{"compound": "YbAs", "space_group": "Fm-3m, no. 225", "measured": "volume 23.12 Å³/atom (diffraction)", "method": "r2SCAN+rVV10", "volume [Å³/atom]": 24}
{"compound": "AsTeI", "space_group": "C2/m, no. 12", "method": "r2SCAN+rVV10", "effective hole mass mh* along the direction of largest mass [m_0]": 1.81, "splitting between the top two valence bands at the VBM [eV]": 0.31, "minimum interband spacing to the next-higher band over near-edge electron states [eV]": 0.96, "minimum splitting between the top two valence bands near the VBM [eV]": 0.26, "larger of the average electron and hole effective masses [m_0]": 0.98, "contrast in directionality between electrons and holes": 5.0}